Computed values

Task: estimate the G₀W₀@r2SCAN result for skutterudite Sn3Ir2S3 (R-3).
Answer: electrons' onset of fast impact ionisation by G0W0 4.01 eV, calculated band gap by G0W0, as the ionisation rates use it 1.30 eV, holes' onset of fast impact ionisation by G0W0 4.3 eV and lifetime of electrons 15 eV above the conduction bottom by G0W0 0.57 fs

Q: What does G₀W₀@r2SCAN give for Ca3WO6 (P21/c)?
A: The electrons' onset of fast impact ionisation by G0W0 is 9.75 eV, the calculated band gap by G0W0, as the ionisation rates use it is 5.37 eV, the holes' onset of fast impact ionisation by G0W0 is 16.2 eV and the lifetime of electrons 15 eV above the conduction bottom by G0W0 is 1.21 fs.
In experiments on it, the band gap is 3.6 eV (powder, diffuse reflectance).

Task: estimate the G₀W₀@r2SCAN result for Cs2SiH6 (Fm-3m).
Answer: electrons' onset of fast impact ionisation by G0W0 8.94 eV, calculated band gap by G0W0, as the ionisation rates use it 4.86 eV, holes' onset of fast impact ionisation by G0W0 8.2 eV and lifetime of electrons 15 eV above the conduction bottom by G0W0 1.85 fs